- CsK(H₆TeO₆)(SO₄) (#14): HSE calculated band gap 5.56 eV
- Y₂AlF₉ (#164): HSE calculated band gap 9.37 eV
- KPu4Cl12 (Im-3): HSE calculated band gap 0.00 eV
- SrAcVO4 (I4mm): HSE calculated band gap 2.07 eV
- SrCa₂Mg₂In₂ (#166): r²SCAN calculated band gap 0.00 eV
- TlErTe₂ (#166): r2SCAN+rVV10 (remark: 4f levels left out) calculated band gap 0.75 eV
- TlGaSiO₄ (#173): HSE calculated band gap 5.36 eV
- Ac2MgZrO6 (P21/c): r²SCAN calculated band gap 5.10 eV
- CsK₄ReO₆ (#12): r²SCAN calculated band gap 2.71 eV
- GaTa(PO₄)₂(SO₄) (#9): HSE calculated band gap 5.18 eV
- Ac4SiS3 (I4/mmm): r2SCAN+rVV10 calculated band gap 0.00 eV
- C₂₀H₁₆N₄O₁₆Yb₂ (#2): HSE calculated band gap 3.37 eV
- RbHgTlTe (#216): HSE calculated band gap 1.74 eV
- strontium disulfate (SrS₂O₇) (#2): HSE calculated band gap 7.42 eV
- beta-vanadyl phosphate (#62): r²SCAN calculated band gap 2.03 eV
- Li₄MnSi₂S₇ (#9): HSE calculated band gap 4.17 eV
- strontium orthostannate (Sr₂SnO₄) (#64): HSE calculated band gap 4.61 eV; vs lab value: optical gap 4.6 eV (roughly, at an unstated temperature, by optical absorption)
- Co₃Te₈ (#148): HSE calculated band gap 0.00 eV
- Pd3TiSe4 (P-43m): HSE calculated band gap 0.00 eV
- TlAg₂CaCl₈ (#10): r2SCAN+rVV10 calculated band gap 0.21 eV
- Tl₂Ge₂Se₅ (#15): HSE calculated band gap 2.12 eV; vs lab value: Tl2Ge2Se5 (monoclinic): band gap 2.0 eV
- ZnVO(AsO₄) (#62): HSE calculated band gap 3.11 eV
- Ca₅CoO₆ (#12): HSE calculated band gap 4.25 eV
- Ca₂BeP₂ (#36): r²SCAN calculated band gap 0.12 eV